Task: estimate the r²SCAN result for hexagonal FeGeSc (No. 189).
Answer: volume 16 A^3/atom

Q: What does r²SCAN give for orthorhombic Ca2Hg (No. 62)?
A: The volume is 31 A^3/atom.

Task: estimate the r²SCAN result for orthorhombic Rh3Si4 (No. 62).
Answer: volume 14 A^3/atom

Task: estimate the r²SCAN result for NASICON-type Hf2KO12P3.
Answer: volume 15 A^3/atom

Q: What does r²SCAN give for Sc4HfN5 (Immm)?
A: The volume is 11 A^3/atom.

Q: What does PBEsol give for orthorhombic Si6Ti2W (No. 21)?
A: The volume is 14 A^3/atom.

Q: What does r²SCAN give for SrZn2O3 (Cmc21)?
A: The volume is 14 A^3/atom.

Q: What does r²SCAN give for hexagonal FeGaMn (No. 194)?
A: The volume is 13 A^3/atom.

Task: estimate the r²SCAN result for trigonal CGe2Ti6 (No. 164).
Answer: volume 15 A^3/atom

Task: estimate the OFR2 result for hexagonal Ni3Sn (No. 194).
Answer: volume 12 A^3/atom
As measured, it has a volume of 12.89 Å³/atom (diffraction).

Task: estimate the r²SCAN result for trigonal Cr2GaMn3 (No. 164) (NSP calculation).
Answer: volume 11 A^3/atom

Task: estimate the r²SCAN result for AlB2-type zirconium diboride.
Answer: volume 10 A^3/atom
In experiments on it, the volume is 10.18 Å³/atom (diffraction).

Task: estimate the r²SCAN result for monoclinic C3La2N6 (No. 12).
Answer: volume 15 A^3/atom

Task: estimate the r²SCAN result for L12 Cu3Au (Pm-3m).
Answer: volume 13 A^3/atom
Measurements on Cu3Au (Pm-3m) find a volume of 13.08 Å³/atom (diffraction).

Q: What does r²SCAN give for tetragonal Al4Nb2Zr (No. 139)?
A: The volume is 18 A^3/atom.

Q: What does r²SCAN give for CaLa5Se8 (I-4)?
A: The volume is 27 A^3/atom.